Simulation summary

LiAsF<sub>6</sub> (space group R-3, no. 148) by WC (remark: without LO-TO splitting) → highest phonon wavenumber at q = 0 (without LO–TO splitting) 646 cm⁻¹; vs lab value: highest zone-centre phonon 712 cm⁻¹ (powder, infrared absorption)
CaPb2SnTe4 (space group P4/mmm), on the lattice of SrPb2SnTe4 by r²SCAN (remark: doubtful) → average high-frequency dielectric constant 19.01, orientationally averaged refractive index in the long-wavelength limit 4.361